1. HfZr₂MoN₄ (space group I4/mmm): PET-OMat-S (machine-learned potential) volume per atom 12 A^3/atom
2. LaYCo (space group Immm): PET-OMat-S (machine-learned potential) volume per atom 26 A^3/atom
3. Ir₃Si₂ (space group P3̄m1): PET-OMAD-S (machine-learned potential) volume per atom 14 A^3/atom
4. RbYIn₂Br₆ (space group R3): DFT-PBEsol volume per atom 38 A^3/atom
5. 1T-hafnium(IV) sulfide, P = 1 GPa: PET-OMat-S+D3(BJ) (machine-learned potential) volume per atom 21 A^3/atom
6. NbRh7 (space group Fm-3m): rev-vdW-DF2 volume per atom 14 A^3/atom
7. HgZn₂TeSe₂ (space group Imm2): DFT-PBEsol volume per atom 26 A^3/atom
8. Nb6NiPt (space group Pm-3): DFT-r2SCAN volume per atom 17 A^3/atom
9. Cs2Cd2SSe2 (space group C2/m), +1% biaxial strain in the (100) plane: DFT-HSE06 volume per atom 35 A^3/atom
10. ordered Mo₀.₅W₀.₅N₂ (space group Pmm2): optB86b-vdW volume per atom 10 A^3/atom
11. manganese monotelluride (space group Cmc2₁): DFT-HSE06 volume per atom 33 A^3/atom [experimental value: MnTe (P63/mmc): volume 25.25 Å³/atom (diffraction)]
12. Nb₅Fe (space group P4/mmm), (001)-plane biaxial strain: -0.8%: DFT-r2SCAN volume per atom 17 A^3/atom